Compound, Space group, System, observed, Method, Remark, Result
YCuZnIn₂, #107, -, -, PET-OMat-S (machine-learned potential), -, min. optical phonon freq. at Γ (imag. as negative) 70.50 cm^-1
TaW₆Ti, #123, -, -, PET-OMat-S (machine-learned potential), -, min. optical phonon freq. at Γ (imag. as negative) 124.0 cm^-1
HfSn₂PtS₈, #12, -, -, PET-OMAD-S (machine-learned potential), -, bulk modulus B 38 GPa
xenon, #225, -, -, PET-OMat-S+D3(BJ) (machine-learned potential), -, energy with respect to the hexagonal close-packed structure -1.34 meV per atom
V₅Ge₃, #193, +2% [11̄00] uniaxial strain, unstrained V5Ge3 (P63/mcm): volume = 14.23 Å³/atom (diffraction), DFT-r2SCAN, doubtful, mean atomic volume 14.3 Å³/atom
AcFeO6Cl, P312, -, -, DFT-r2SCAN, -, net magnetic moment μ 0.22 μB/atom
Sc6Ru4FeCo, P4/mmm, -, -, DFT (LDA), -, net magnetic moment μ 0.10 μB/atom
MoPt₅, #123, -, -, MS1, -, DOS near EF (about ±0.2 eV) 1.108 states/eV per atom
PbHfN₂O₈, #147, -, -, DFT-PBEsol, doubtful, average electron effective mass 4.27 m_0
Cs2KRbMg2Cd2Sb4, Fmm2, -, -, TASK, -, average electron effective mass 0.23 m_0
C₆H₁₅Cl₃CuN₂O, #33, at 0.5 GPa, "C6H15Cl3CuN2O (Pna21): a = 15.847, b = 7.682, c = 8.976 Å (93 K, diffraction, on the paper's own axes)", rVV10, -, a 15.84 Å; b lattice parameter 7.461 Å; unit-cell edge length c 8.900 Å; density ρ 1.902 g/cm3; average nearest-neighbour interatomic distance 1.242 Å; minimum first-shell distance around O 0.996 Å
Na₂AgCoCl₆, #164, -, -, PET-OMat-S (machine-learned potential), -, E_f -1.16 eV/atom
FrCsPtH₂, #123, -, -, DFT-PBEsol, -, mean atomic volume 25.4 Å³/atom
Fe6InSi, P-6m2, -, -, MS2, doubtful: it includes the strain energy of another functional's geometry, E_f -0.01 eV/atom
W₂S₂SeTe, #156, under biaxial strain of -2% in the (0001) plane, -, rev-vdW-DF2, -, mean atomic volume 19.6 Å³/atom
U4ReOsAl6, P-3m1, "+4.5% uniaxial strain along [0001], other dimensions held", -, PBEsol+SOC, -, DOS near EF (about ±0.4 eV) 1.749 states/eV per atom; maximum spin magnetic moment on a single atom 1.723 μ_B; largest magnitude of the atomic orbital moment μL 1.154 μ_B
LuZrN₂, #123, -, -, r2SCAN+rVV10, -, DOS near EF (about ±0.2 eV) 0.211 states/eV per atom; average vF 9.406 10⁵ m/s
iron platinum, #51, -, "FePt (chemically ordered): ordered moment = 2.8 μB (for Fe, neutron diffraction)", DFT (LDA), -, DOS near EF (about ±0.4 eV) 0.924 states/eV per atom; maximum spin magnetic moment on a single atom 2.582 μ_B
FeCoAl2, P4/mmm, -, -, RPA@PBEsol, doubtful: it includes the strain energy of another functional's geometry, E_f -0.38 eV/atom
AgBSe2, I-42d, -, -, DFT-r2SCAN, doubtful: the cell is unstable against strain in DFT, c11 123.7 GPa; c12 67.38 GPa; c13 67.62 GPa; c33 86.23 GPa; c44 -4.99 GPa
CsAs₄N₃O₆, #191, -, -, DFT-HSE06, -, mean atomic volume 18.1 Å³/atom
MgScAlTe4, I-4, -, -, r2SCANh, -, calculated minimum vertical band gap 2.583 eV
C15 lanthanum dialuminide, -, -, "density = 4.74 g/cm³ (X-ray density), a = 8.12 Å (Cu2Mg type (C15))", DFT-PBEsol, -, density ρ 4.892 g/cm3; average nearest-neighbour interatomic distance 3.014 Å; a 8.061 Å; average nearest-neighbor distance at the 16-coordinate La site 3.379 Å
NbMnPd₆, #123, -, -, OFR2, -, DOS near EF (about ±0.2 eV) 0.364 states/eV per atom; spin polarization ratio near the Fermi energy 26.35 %; maximum spin magnetic moment on a single atom 4.073 μ_B
Hg3SnPb2As3Sb3, Cm, -, -, DFT-PBEsol, -, elastic-constant Debye temperature TD 140.1 K
CsUTiTe₅, #51, +2.4% biaxial (001) strain at constant perpendicular cell length, -, DFT-PBEsol, doubtful, strain energy 7.428 meV per atom
carbon diselenide, #205, at 1 GPa, -, G0W0+BSE, -, exciton binding energy (lowest direct state) 1.325 eV; photon energy of the first optically allowed exciton resonance 2.872 eV; n(589 nm) with excitonic effects 2.236
Sc₃CrN₄, #13, -, -, PET-OMat-S (machine-learned potential), not the ground state; without LO-TO splitting, highest optical phonon frequency at Γ 645 cm^-1
La₄Bi₃Te, #13, under biaxial strain of +0.5% in the (100) plane, -, DFT-r2SCAN, -, DOS near EF (about ±0.4 eV) 0.355 states/eV per atom; strain energy 0.437 meV per atom; half-trace of the in-plane stress tensor (compression negative) 0.383 GPa
Sc₂NiGaO₆, #146, -, -, HSE12s, -, maximum spin magnetic moment on a single atom 1.425 μ_B
Fe2Ga2S5, P-3m1, -, -, DFT-HSE06, not the ground state, calculated bandgap 1.72 eV
MnFe₂Pt₂Pd₅, #99, under biaxial strain of -2.4% in the (001) plane, -, DFT-r2SCAN, -, DOS near EF (about ±0.2 eV) 0.780 states/eV per atom; spin polarization ratio near the Fermi energy -40.49 %; maximum spin magnetic moment on a single atom 3.961 μ_B